crystal & space group & case & lab value & theory & remark & result \\
\hline
yttrium scandium nitride YScN$_2$ & R3m & - & - & DFT (r2SCAN) & - & E$_{form}$ -2.03 eV per atom \\
Ti-Ir-Al compound Ti$_2$Ir$_3$Al & P4/mmm & - & - & PET-OMat-S (machine-learned potential) & - & cell volume per atom 14.6 Å3/atom \\
sodium tantalum fluoride NaTaF$_6$ & P4$_2$/mcm & - & - & SevenNet-0 (machine-learned potential) & - & E$_{form}$ -3.18 eV per atom \\
lithium lutetium sulfide LiLuS$_2$ & R-3m & - & - & DFT (PBEsol) & - & computed minimum vertical band gap 2.956 eV \\
magnesium scandium germanide MgScGe$_2$ & P4/mmm & - & - & DFT (PBEsol) & - & cell volume per atom 18.0 Å3/atom \\
Mg-Ti-Rh compound MgTi$_2$Rh & P4mm & at 6 GPa & - & revTPSS & - & computed E$_{gap}$ 0.00 eV \\
Co$_{3}$Ir$_{3}$MoTi & P$\bar{4}$m2, #115 & - & - & DFT (PBEsol) & - & bulk modulus K 298 GPa \\
V-Fe-Pt compound VFePt$_2$ & P4/mmm & - & - & DFT (r2SCAN) & doubtful & E$_{form}$ -0.54 eV per atom \\
Mg3Zr4Al & P4/mmm & - & - & hybrid DFT (HSE06) & - & cell volume per atom 21.0 Å3/atom \\
magnesium silver indium selenide Mg$_2$AgInSe$_4$ & I-42m & -0.75% biaxial strain in the (100) plane & - & DFT (r2SCAN) & - & cell volume per atom 27.0 Å3/atom \\
scandium indium nitride Sc$_3$InN$_4$ & Pm-3m & - & - & HSE12s & - & computed minimum vertical band gap 1.961 eV \\
CaPd2AsP3 & Imm2 & - & - & DFT (PBEsol) & - & cell volume per atom 19.5 Å3/atom \\
AuK$_2$Rb$_2$ICl$_2$ & P2/m & - & - & SOGGA & doubtful: it includes the strain energy of another functional's geometry & E$_{form}$ -1.32 eV per atom \\
In3AlSb4 & I-42m & - & - & hybrid DFT (HSE06) & - & minimum optical phonon frequency ω$_{min}$ at the Γ point (imaginary modes negative) 47.88 cm-1 \\
CuCdOS & P4/nmm & - & - & DFT (LDA) & - & electronic density of states near the Fermi level (within about 0.2 eV) 0.331 states/eV per atom \\
LaOBr & P4/nmm & - & optical gap = 5.35 eV (powder, diffuse reflectance edge) & DFT (r2SCAN) & - & computed E$_{gap}$ 4.30 eV \\
AgH4MoNSe4 & I-4 & - & - & rVV10 & without LO-TO splitting & highest Γ-point phonon frequency 3226 cm-1 \\
Zn$_3$HgSTe$_3$ & P3m1 & - & - & MACE-MPA-0 (machine-learned potential) & without LO-TO splitting & highest Γ-point phonon frequency 272 cm-1 \\
Sr-Cu-Ga compound Sr$_2$CuGa & R3m & - & - & MACE-MPA-0 (machine-learned potential) & - & C44 6.99 GPa; Poisson's ratio (Voigt–Reuss–Hill average) 0.280; polycrystalline longitudinal elastic wave velocity v$_l$ 2.894 km/s; shear sound speed (polycrystalline) 1.600 km/s; Debye temperature from elastic constants 164.2 K \\
AsScSeTe$_2$ & R-3m & - & - & rVV10 & doubtful: the gap is so narrow that the bands may be inverted & hole conductivity effective mass (directional harmonic mean) 0.140 m0 \\
Zn$_4$Mg$_2$Se$_3$Te$_3$ & P3m1 & - & - & DFT (r2SCAN) & - & E$_{form}$ -0.85 eV per atom \\
Ti-Fe-Rh compound Ti$_3$FeRh$_2$ & P4/mmm & - & - & DFT (PBEsol) & - & bulk modulus K 209 GPa \\
Ti-Mo compound Ti$_3$Mo$_4$ & R-3m & - & - & DFT (PBEsol) & - & bulk modulus K 190 GPa \\
Ba-La-Au-Sn compound BaLaAu$_2$Sn$_2$ & P-3m1 & +1% uniaxial strain along [0001] & - & SevenNet-0 (machine-learned potential) & - & cell volume per atom 29.6 Å3/atom \\
Au-Ag-Sn compound AuAg$_2$Sn & I-4m2 & - & - & DFT (LDA) & - & ρ$_{0λ}$ within the basal plane 14.57 10⁻¹⁶ Ω m²; (ρλ)_c 18.13 10⁻¹⁶ Ω m² \\
chromium telluride CrTe$_2$ & P6$_3$/mmc & - & - & r2SCAN+rVV10+SOC & not the ground state; doubtful & cell volume per atom 24.7 Å3/atom \\
barium magnesium aluminum oxide Ba$_2$MgAl$_2$O$_6$ & R-3m & - & - & r2SCAN+D4 & - & electron band mass 0.41 m0 \\
magnesium cadmium zinc sulfide Mg$_2$CdZnS$_4$ & P-42m & - & - & DFT (r2SCAN) & - & cell volume per atom 22.5 Å3/atom \\
Cs2AgBr & P4/mmm & on the lattice of Cs2AgI & - & RS-DDH & - & computed E$_{gap}$ 1.52 eV \\
CsAsS$_2$ & R-3m & - & - & DFT (r2SCAN) & - & hole conductivity effective mass (directional harmonic mean) 0.629 m0 \\
TaCo2Al & Fm-3m & -0.75% uniaxial strain along [110] & - & hybrid DFT (HSE06) & without LO-TO splitting & highest Γ-point phonon frequency 325 cm-1 \\
tantalum zirconium carbide TaZr$_3$C$_4$ & Pm-3m & on the lattice of TaTi3C4 & - & DFT (r2SCAN) & - & resistivity ρ at 300 K 9.4 micro-ohm cm \\